DFT results

We ran r²SCAN on Ca2Pd6BSb (space group R-3m, no. 166) and found that its V/N is 18.7 A^3/atom. When RbAg3Ca4F12 (space group Im-3, no. 204) is calculated with r²SCAN, the V/N is 15.8 A^3/atom. When RbSrI2Cl (space group P4/mmm) is calculated with r²SCAN+rVV10, the V/N is 45.4 A^3/atom. When Ce3NS3 (space group Pnma, no. 62) is calculated with r²SCAN, the V/N is 23.2 A^3/atom. When Mg3Pd2Zn9 (space group Immm) is calculated with r²SCAN, the V/N is 16.1 A^3/atom. When LaNi (space group Pnma, no. 62) is calculated with r²SCAN, the V/N is 22.5 A^3/atom. We ran r²SCAN on Rh3Zn (space group C2/m, no. 12) and found that its V/N is 13.6 A^3/atom. We ran r²SCAN on Lu2CoGa8 (space group P4/mmm, no. 123) and found that its V/N is 16.9 A^3/atom. We ran r²SCAN on CsPdP4O12 (space group P21) and found that its V/N is 14.6 A^3/atom. We ran r²SCAN on Ti4Ta4Nb3 (space group C2/m) and found that its V/N is 17.7 A^3/atom. When LiPbPaS4 (space group Imma, no. 74) is calculated with r²SCAN+rVV10, the V/N is 26.6 A^3/atom. We ran r²SCAN on FePt5Cu2 (space group I4/mmm, no. 139) and found that its V/N is 14.1 A^3/atom. When NaCa2InF8 (space group Pmmm, no. 47) is calculated with r²SCAN, the V/N is 13.0 A^3/atom. When CoPd2Pt5 (space group I4/mmm, no. 139) is calculated with r²SCAN, the V/N is 14.8 A^3/atom. We ran r²SCAN on CrCoNiRh (space group Pmmm, no. 47) and found that its V/N is 12.1 A^3/atom. When NaYZrS4 (space group P2/m, no. 10) is calculated with r²SCAN, the V/N is 24.2 A^3/atom. When BaAuSi (space group P-6m2, no. 187) is calculated with r²SCAN, the V/N is 27.2 A^3/atom. When SrTiPt (space group P4/nmm, no. 129) is calculated with r²SCAN, the V/N is 24.9 A^3/atom. When HfZr2Ni3PdAs4 (space group Pm, no. 6) is calculated with r²SCAN, the V/N is 16.6 A^3/atom. We ran r²SCAN on Na3PdRh3S8 (space group R-3m, no. 166) and found that its V/N is 18.8 A^3/atom. We ran r²SCAN on TbWO4Br (space group P-1, no. 2) and found that its V/N is 18.0 A^3/atom. In experiments on C3H4Cl2CuN2S (P21/c), the volume is 13.10 Å³/atom (293 K, diffraction). When C3H4Cl2CuN2S (space group P2_1/c, no. 14) is calculated with r²SCAN+rVV10, the V/N is 12.5 A^3/atom. When La3Ag5Al6 (space group Pmmn, no. 59) is calculated with r²SCAN, the V/N is 21.2 A^3/atom. We ran r²SCAN+rVV10 on lanthanum diselenide (space group P4bm, no. 100) and found that its V/N is 25.9 A^3/atom.